{"formula": "MoCu3", "sg": "P63/mmc", "xc": "r²SCAN", "density of states within about 0.2 eV of the Fermi level [states/eV per atom]": 0.731}
{"formula": "Fe3PdO", "sg": "Pm-3m", "case": "on the lattice of Fe3PdN", "xc": "SCAN", "density of states within about 0.2 eV of the Fermi level [states/eV per atom]": 0.737, "spin polarisation near the Fermi level [%]": -70.14, "largest spin moment on one atom [μB]": 2.811}
{"formula": "V2Ag", "sg": "No. 69", "xc": "optB88-vdW", "density of states within about 0.2 eV of the Fermi level [states/eV per atom]": 0.974, "mean Fermi velocity [10⁵ m/s]": 2.679, "Drude plasma energy (mean over directions) [eV]": 4.248, "resistivity times mean free path, ρλ (mean over directions) [10⁻¹⁶ Ω m²]": 10.98}
{"formula": "Ca2BiSb2", "sg": "No. 71", "case": "(100) in-plane biaxial strain of -2.4%", "xc": "HSE06", "density of states within about 0.2 eV of the Fermi level [states/eV per atom]": 0.334, "energy relative to the unstrained cell [meV/atom]": 7.537, "mean in-plane stress, positive in tension [GPa]": -1.564}
{"formula": "WVSiGe", "sg": "No. 25", "xc": "r2SCAN+rVV10", "density of states within about 0.2 eV of the Fermi level [states/eV per atom]": 0.597}
{"formula": "Mo5Pt", "sg": "No. 65", "case": "keeping the V5Pt lattice", "xc": "r²SCAN", "density of states within about 0.2 eV of the Fermi level [states/eV per atom]": 0.913}
{"formula": "In2PdNi", "sg": "No. 123", "xc": "r2SCAN+SOC", "density of states within about 0.2 eV of the Fermi level [states/eV per atom]": 0.381, "mean Fermi velocity [10⁵ m/s]": 8.289}
{"formula": "rock-salt hafnium nitride", "sg": "No. 225", "case": "uniaxial strain ε = +0.8% along [111]", "xc": "LDA", "density of states within about 0.2 eV of the Fermi level [states/eV per atom]": 0.288, "mean Fermi velocity [10⁵ m/s]": 11.28, "energy relative to the unstrained cell [meV/atom]": 0.722, "uniaxial stress, positive in tension [GPa]": 2.635}
{"formula": "Mn3Ga2Al", "sg": "Cmmm", "xc": "PBEsol", "density of states within about 0.2 eV of the Fermi level [states/eV per atom]": 0.496, "spin polarisation near the Fermi level [%]": -33.47, "shear modulus (Hill average) [GPa]": 81.35, "Young's modulus (Hill average) [GPa]": 207.0, "largest spin moment on one atom [μB]": 2.435, "Poisson's ratio (Hill average)": 0.272}
{"formula": "Mg4NiRh", "sg": "Cmmm", "case": "-3% biaxial strain in the (010) plane, other dimensions held", "xc": "HSE06", "density of states within about 0.2 eV of the Fermi level [states/eV per atom]": 0.213, "energy relative to the unstrained cell [meV/atom]": 15.42, "mean in-plane stress, positive in tension [GPa]": -5.334}
{"formula": "Zn2GaAl", "sg": "No. 12", "xc": "mBEEF", "density of states within about 0.2 eV of the Fermi level [states/eV per atom]": 0.301, "mean Fermi velocity [10⁵ m/s]": 13.84}
{"formula": "Sc3Sb2Se", "sg": "No. 71", "case": "uniaxial strain ε = -3.6% along [100]", "xc": "r2SCAN+SOC", "density of states within about 0.2 eV of the Fermi level [states/eV per atom]": 0.362, "energy relative to the unstrained cell [meV/atom]": 9.780, "uniaxial stress, positive in tension [GPa]": -3.692}
{"formula": "Ti3MoSi2", "sg": "No. 164", "xc": "HISS", "density of states within about 0.2 eV of the Fermi level [states/eV per atom]": 0.448}
{"formula": "HfAlC2", "sg": "No. 123", "xc": "WC", "density of states within about 0.2 eV of the Fermi level [states/eV per atom]": 0.587, "mean Fermi velocity [10⁵ m/s]": 4.503}
{"formula": "RuRhAu2", "sg": "No. 119", "xc": "PBEsol", "density of states within about 0.2 eV of the Fermi level [states/eV per atom]": 1.458, "mean Fermi velocity [10⁵ m/s]": 2.234, "shear modulus (Hill average) [GPa]": 70.32, "Young's modulus (Hill average) [GPa]": 192.1, "elastic constant C11 [GPa]": 301.7, "elastic constant C12 [GPa]": 217.3}
{"formula": "δ-Pd2Al3", "case": "under 1.5 GPa", "xc": "PBEsol", "density of states within about 0.2 eV of the Fermi level [states/eV per atom]": 0.232}
{"formula": "B2 rhodium aluminide", "xc": "MS-PBEl", "density of states within about 0.2 eV of the Fermi level [states/eV per atom]": 0.247, "mean Fermi velocity [10⁵ m/s]": 5.221}
{"formula": "MgAg2Sn", "sg": "No. 123", "xc": "PBEsol", "density of states within about 0.2 eV of the Fermi level [states/eV per atom]": 0.313, "shear modulus (Hill average) [GPa]": 23.39, "Young's modulus (Hill average) [GPa]": 63.94, "elastic constant C11 [GPa]": 115.1, "elastic constant C12 [GPa]": 55.16, "elastic constant C13 [GPa]": 67.35}
{"formula": "Cu2MnSnOSe3", "sg": "No. 8", "xc": "PBEsol", "density of states within about 0.2 eV of the Fermi level [states/eV per atom]": 0.212, "spin polarisation near the Fermi level [%]": 39.74, "shear modulus (Hill average) [GPa]": 17.94, "Young's modulus (Hill average) [GPa]": 49.70, "largest spin moment on one atom [μB]": 3.750, "Poisson's ratio (Hill average)": 0.385}
{"formula": "Sc2HfN", "sg": "No. 71", "case": "(001) in-plane biaxial strain of +2.4%", "xc": "HSE06", "density of states within about 0.2 eV of the Fermi level [states/eV per atom]": 0.471, "mean Fermi velocity [10⁵ m/s]": 3.919, "energy relative to the unstrained cell [meV/atom]": 19.38, "mean in-plane stress, positive in tension [GPa]": 6.769}
{"formula": "LaAuZn2Sn", "sg": "No. 107", "xc": "HSE06", "density of states within about 0.2 eV of the Fermi level [states/eV per atom]": 0.351}
{"formula": "body-centered cubic tantalum", "experiment": "plasma energy = 7.2 eV (295 K, Drude fit)", "xc": "WC", "density of states within about 0.2 eV of the Fermi level [states/eV per atom]": 1.371, "mean Fermi velocity [10⁵ m/s]": 5.894, "Drude plasma energy (mean over directions) [eV]": 8.894, "resistivity times mean free path, ρλ (mean over directions) [10⁻¹⁶ Ω m²]": 4.208}
{"formula": "VZrTa2Ge2", "sg": "No. 107", "xc": "HSE06", "density of states within about 0.2 eV of the Fermi level [states/eV per atom]": 0.312}
{"formula": "B19 MoIr", "sg": "No. 51", "case": "uniaxial strain ε = -1% along [001]", "xc": "PBEsol", "density of states within about 0.2 eV of the Fermi level [states/eV per atom]": 0.660, "mean Fermi velocity [10⁵ m/s]": 5.837, "energy relative to the unstrained cell [meV/atom]": 2.457, "uniaxial stress, positive in tension [GPa]": -5.318}
{"formula": "VWCN", "sg": "No. 156", "xc": "r2SCAN+SOC", "density of states within about 0.2 eV of the Fermi level [states/eV per atom]": 0.178, "mean Fermi velocity [10⁵ m/s]": 2.686}
{"formula": "VNi", "sg": "No. 221", "xc": "LDA", "density of states within about 0.2 eV of the Fermi level [states/eV per atom]": 1.928, "mean Fermi velocity [10⁵ m/s]": 2.518, "largest spin moment on one atom [μB]": 0.000}
{"formula": "Sr4SnP", "sg": "No. 123", "xc": "MS2", "density of states within about 0.2 eV of the Fermi level [states/eV per atom]": 0.437}
{"formula": "NiCu3Al2", "sg": "No. 164", "xc": "vdW-DF-cx", "density of states within about 0.2 eV of the Fermi level [states/eV per atom]": 0.516}
{"formula": "MgMoIr2", "sg": "No. 123", "xc": "HISS", "density of states within about 0.2 eV of the Fermi level [states/eV per atom]": 0.381, "mean Fermi velocity [10⁵ m/s]": 8.116}
{"formula": "WTi2S5Te", "sg": "P3m1", "case": "on the lattice of WMo2S5Te", "xc": "rVV10+SOC", "density of states within about 0.2 eV of the Fermi level [states/eV per atom]": 0.558, "largest spin moment on one atom [μB]": 0.384, "largest orbital moment on one atom, in size [μB]": 0.038}
{"formula": "SrAu4Sb", "sg": "No. 216", "xc": "r²SCAN", "density of states within about 0.2 eV of the Fermi level [states/eV per atom]": 0.354, "shear modulus (Hill average) [GPa]": 19.56, "Young's modulus (Hill average) [GPa]": 54.95, "elastic constant C11 [GPa]": 121.0, "elastic constant C12 [GPa]": 83.36, "elastic constant C44 [GPa]": 20.07}
{"formula": "TiTa2CN2", "sg": "No. 164", "xc": "LDA", "density of states within about 0.2 eV of the Fermi level [states/eV per atom]": 0.435}